Computed values

1. CdCuO2 (space group P3m1), uniaxially strained by +0.8% along [0001]: RPBE+D3 calculated band gap 0.00 eV
2. PbSc2ZrO6 (space group R32), at 4 GPa: PBE calculated band gap 2.27 eV
3. Li3O12TaTe4 (space group P1), (001) biaxial strain, ε = -2.25%: HSE06@PBE calculated band gap 4.22 eV
4. MgHfAs2 (space group I-42d): HSE06@PBE calculated band gap 1.89 eV
5. Ga2GeO7Si (space group Cm): PBE0@PBE calculated band gap 5.37 eV
6. Cs2SnI6 (cesium hexaiodostannate) (space group Fm-3m), uniaxially strained by +2% along [111]: WC calculated band gap 0.00 eV
7. Cd3Ta (space group Pm-3m), (001) biaxial strain, ε = -1%: r2SCAN calculated band gap 0.00 eV
8. MnP-type NiSi (space group Pnma), +0.8% biaxial strain in the (001) plane: PBEsol calculated band gap 0.00 eV [experimental value: unstrained NiSi (Pnma): band gap 0 eV (a metal, no gap)]
9. In2SSe (space group Amm2): r2SCAN+rVV10 calculated band gap 0.97 eV
10. C4Sn3Zr (space group P-43m), uniaxially strained by +1% along [001]: HSE06@PBE calculated band gap 2.67 eV
11. wurtzite aluminum arsenide (space group P6_3mc), keeping the GaAs lattice: HSE06+D3(BJ) calculated band gap 2.39 eV [experimental value: unstrained AlAs (F-43m): band gap 2.16 eV (approximate)]
12. wurtzite gallium phosphide, (10-10) biaxial strain, ε = +1%: HSE06@PBE calculated band gap 2.03 eV [experimental value: GaP (P63mc): band gap 2.19 eV (nanostructure, film, 10 K, photoluminescence excitation)]
13. Ga2LaO6Y (space group Fm-3m): PBE calculated band gap 2.95 eV
14. Na3SbO4 (sodium orthoantimonate) (space group P-43n), (111) biaxial strain, ε = -2%: PBEsol calculated band gap 2.22 eV
15. cotunnite (lead(II) chloride), (010) biaxial strain, ε = +2.4%: PBE calculated band gap 3.67 eV [experimental value: unstrained PbCl2 (orthorhombic, Pnma): band gap 4.86 eV (5 K, from n=1 and n=2 excitons, assumed hydrogenic, exciton series)]
16. LaMnAg2 (space group P4/mmm): LDA calculated band gap 0.00 eV
17. BaAl2ZrO6 (space group P4/mmm): PBE calculated band gap 1.76 eV
18. CrHfN2 (space group P4/mmm): LDA calculated band gap 0.00 eV
19. rhombohedral molybdenum disulphide, (0001) biaxial strain, ε = +2.25%: LDA calculated band gap 0.47 eV
20. NiPtSi2 (space group P4mm), uniaxially strained by +2% along [100]: r2SCAN calculated band gap 0.00 eV
21. O4Pb3Sn (space group Pm), (001) biaxial strain, ε = -1%: HSE06@PBE calculated band gap 2.45 eV
22. HfN2W (space group P-6m2), uniaxially strained by +1.5% along [1-100]: PBE calculated band gap 0.00 eV
23. GeSiO4 (space group Cmmm), +0.8% uniaxial strain along [100]: GW (G0W0@PBE) calculated band gap 5.49 eV
24. AlInO3 (space group R3c), (11-20) biaxial strain, ε = +1%: TASK calculated band gap 3.96 eV